Computed values

We ran PET-OMat-S (machine-learned potential) on InHgBi₂Sb₂ in Pm and found that its Hill-averaged shear modulus GH is 8.84 GPa, its E_Hill is 23.76 GPa, its Poisson's ratio from the Hill-averaged bulk and shear moduli is 0.344, its isotropic aggregate VP is 2.114 km/s, its transverse acoustic velocity vT in polycrystalline form is 1.031 km/s and its elastic Debye temperature θD is 108.0 K.
We ran HSE06 hybrid DFT on ordered Hf₀.₅Ti₀.₅SiC₂ in P3m1 and found that its calculated Eg (direct) is 1.835 eV and its reciprocal of the direction-averaged inverse hole effective mass is 1.820 m_0.
We ran DFT (PBEsol) on BaAgGa₃ in I4mm (biaxial ε∥ = +1.6%, (001) plane) (remark: doubtful) and found that its strain energy per atom is 2.492 meV per atom.
When KGeO₆I in P312 is calculated with optB88-vdW, the C33 is 48.52 GPa, the C44 is 20.85 GPa, the Poisson's ratio from the Hill-averaged bulk and shear moduli is 0.275, the isotropic aggregate VP is 4.949 km/s, the transverse acoustic velocity vT in polycrystalline form is 2.758 km/s and the elastic Debye temperature θD is 367.1 K.
When Sr₂Ca₄TeSe₄S in C2 is calculated with DD-RSH-CAM+SOC, the calculated VBM–CBM gap is 3.20 eV.
When CrAu₃ in Pm3̄m is calculated with MACE-MPA-0 (machine-learned potential), the highest phonon frequency at q = 0 for the cell used in the calculation is 169.9 cm⁻¹.
We ran r2SCAN+rVV10 on CuTlO₂ in R3̄m and found that its volume is 15.1 Å³/atom.
We ran DFT (PBEsol) on cadmium(II) selenide in Cmc2₁ and found that its volume is 28.3 Å³/atom. Experimentally, CdSe (P63mc) has a volume of 28.05 Å³/atom (diffraction).
We ran PET-OMat-S (machine-learned potential) on Hf₃Zn₂Ga in P3̄m1 and found that its bulk elastic modulus is 111 GPa.
When CsK3H4O4 in P1 is calculated with HSE06+BSE, the RI at 589 nm (incl. excitons) is 1.734.
When silicon(IV) selenide in P3̄m1 is calculated with optB88-vdW, the volume is 22.4 Å³/atom. Measurements on SiSe2 (Ibam) find a volume of 28.28 Å³/atom (diffraction).
We ran r2SCAN+D3(BJ)-ATM on Sc₃PdAg₂ in P4/mmm and found that its density of states within about 0.2 eV of the Fermi energy is 0.711 states/eV per atom.